DFT results

[r2SCAN] Sc₂ZnGa (No. 225), (110) face, 11.7 Å thick film: ⟨dNN⟩ = 2.875 Å, distance between the top and bottom atomic planes of the slab = 9.510 Å, shortest nearest-neighbor distance = 2.859 Å
[r2SCAN] WTa₄Nb₂ (No. 8): cell volume per atom = 18 Å3/atom
[HSE06] Pd₄Cu₃Sn₂ (No. 12): cell volume per atom = 15 Å3/atom
[r²SCAN+D3(BJ)-ATM+SOC] BaZn3Ga (I4mm), (100) surface, 9.0 Å film: electron work function = 3.4 eV
[MEAM (force field)] Mn5Fe2Ni3 (P4/mmm): lowest zone-centre optic mode frequency (negative when imaginary) = 81.60 cm^-1
[optB88-vdW] kesterite Cu₂ZnGeS₄, substitutional gallium on the copper site (GaCu) (site 1 of 2), substitution level 1/8 (remark: doubtful): energy of substitution = 0.7 eV
[PBEsol] CaPdBi (No. 62), (100) face, 14.8 Å thick film: specific surface energy = 0.9 J m-2
[HSE06] KCaAs (No. 129), (100) face, 12.7 Å thick film: ionization energy = 3.8 eV
[r2SCAN] CdGaNO (No. 29), substitutional mercury on the gallium site (HgGa), substitution level 1/8: energy of substitution = 5.4 eV
[LAK] Zr10ZnCdPb6 (P-31m) (remark: doubtful: it includes the strain energy of another functional's geometry): energy of mixing ΔE_mix (reference states: Zr₅CdPb₃ and Zr₅ZnPb₃, both in space group P63/mcm) = 3.661 meV per atom
[OFR2] Cr₂As (No. 129) (remark: doubtful): near-Fermi-level density of states (DOS, window half-width ≈ 0.2 eV) = 0.597 states/eV per atom, DOS spin polarization near EF = -44.59 %, maximum spin magnetic moment on a single atom = 1.727 μB [measured: ordered moment = 1.34 μB (for Cr, the larger of two sites' moments, by neutron diffraction, on single crystals and powders)]
[r²SCAN+rVV10] Fe2Co2PtNi (P3m1), neutral Pt-on-Ni antisite, 36-atom cell: near-Fermi-level density of states (DOS, window half-width ≈ 0.4 eV) = 0.566 states/eV per atom, DOS spin polarization near EF = -55.96 %, total spin magnetic moment of the cell = 63.07 μB, maximum spin magnetic moment on a single atom = 3.103 μB
[HSE06] RuNiSi, (001) film, ~10 Å thick, indexed on the ordered crystal's axes, outermost Ni replaced by Pd: near-Fermi-level density of states (DOS, window half-width ≈ 0.2 eV) = 0.461 states/eV per atom
[r²SCAN+rVV10] SnTe (Pnma): cell parameter a = 12.32 Å, lattice parameter b = 4.434 Å, cell length c = 4.750 Å, mass density = 6.306 g cm⁻³, ⟨dNN⟩ = 2.943 Å, average distance from Te to its 3 nearest neighbors = 2.978 Å [measured: SnTe (Fm-3m): density = 6.45 g/cm³ (298 K)]
[r²SCAN+rVV10] Ti₃Co₂Ru₂Al (No. 12): near-Fermi-level density of states (DOS, window half-width ≈ 0.4 eV) = 0.361 states/eV per atom, DOS spin polarization near EF = 64.97 %, maximum spin magnetic moment on a single atom = 1.084 μB
[r²SCAN+D3(BJ)] NbTi₂Mo₂S₁₀ (No. 8), sheet, 2 layers thick: calculated energy gap = 0.0 eV
[r2SCAN] ordered W₀.₅Mo₀.₅GeSi (No. 123), (110) face, 9.2 Å thick film: electron work function = 4.3 eV
[r²SCAN+rVV10] Ru₃Ir₂Co (No. 164), (10-10) face, 6.9 Å thick film: near-Fermi-level density of states (DOS, window half-width ≈ 0.2 eV) = 1.173 states/eV per atom, DOS spin polarization near EF = -8.96 %, maximum spin magnetic moment on a single atom = 1.970 μB
[DSH] Al4CO4 (Cmc21), Te substituting for Al (site 3 of 3), 1 in 24: calculated widest band gap in the vicinity of the Fermi level = 3.265 eV, calculated occupied-unoccupied gap = 3.265 eV, total spin magnetic moment of the cell = 1 μB, maximum spin magnetic moment on a single atom = 0.183 μB
[r²SCAN+D4] orthorhombic AgGaS₂, substitutional antimony on the sulfur site (SbS) (site 2 of 2), substitution level 1/16 (remark: doubtful): calculated widest band gap in the vicinity of the Fermi level = 0.790 eV [measured: AgGaS2 (Pna21): band gap = 2.7 eV (nanostructure, 295 K, optical absorption)]
[OFR2] YbMgGe (No. 62): near-Fermi-level density of states (DOS, window half-width ≈ 0.4 eV) = 0.120 states/eV per atom
[r²SCAN+SOC] ScCo4Al8 (Immm), Cd substituting for Al (next to 5 Al, 4 Co and 1 Sc), 1 in 16: near-Fermi-level density of states (DOS, window half-width ≈ 0.4 eV) = 0.659 states/eV per atom
[r2SCAN] Y₅Hf₃N₈ (No. 166), neutral yttrium vacancy defect (VY) (site 1 of 3), 32-atom supercell, elemental reference states: formation energy = 4.6 eV
[PBEsol] In₃Al₃As₄Sb₂ (No. 21): cell parameter a = 6.033 Å, lattice parameter b = 18.03 Å, cell length c = 6.024 Å
[r2SCAN] Rh₃Te₈ (No. 148), substitutional bromine on the tellurium site (BrTe) (4-fold site), substitution level 1/24: cell parameter a = 9.233 Å, cell length c = 11.18 Å, mean dopant–neighbour distance over the 4 closest atoms = 2.906 Å, volume change per atom = 0.076 %
[PBEsol] CuIn₃As₂Se₂ (No. 115), neutral arsenic vacancy defect (VAs), 32-atom supercell: calculated occupied-unoccupied gap = 0.000 eV
[HSE06] NaCaClBr₂ (No. 63), substitutional iodine on the bromine site (IBr), substitution level 1/12: calculated widest band gap in the vicinity of the Fermi level = 5.070 eV, calculated occupied-unoccupied gap = 5.070 eV
[r2SCAN] Mg₅AgSn₄ (No. 123), neutral hydrogen interstitial (Hᵢ), 40-atom supercell: greatest distance moved by any host atom = 0.219 Å
[r2SCAN] Zr₂Ti₂CrN₅ (No. 139), (110) face, 8.7 Å thick film: near-Fermi-level density of states (DOS, window half-width ≈ 0.2 eV) = 0.357 states/eV per atom, DOS spin polarization near EF = -7.51 %, maximum spin magnetic moment on a single atom = 3.204 μB
[HSE06] ordered PbS₀.₂Se₀.₈ (No. 87), (100) face, 9.6 Å thick film (remark: doubtful: it includes the strain energy of another functional's geometry): specific surface energy = 0.2 J m-2
[r2SCAN] Co2AgAl (P3m1), (11-20) surface, 4.0 Å film: near-Fermi-level density of states (DOS, window half-width ≈ 0.2 eV) = 0.659 states/eV per atom, DOS spin polarization near EF = -32.80 %, maximum spin magnetic moment on a single atom = 2.139 μB
[PBEsol] Au₄InSn₂ (No. 55), (010) face, 15.6 Å thick film: near-Fermi-level density of states (DOS, window half-width ≈ 0.2 eV) = 0.330 states/eV per atom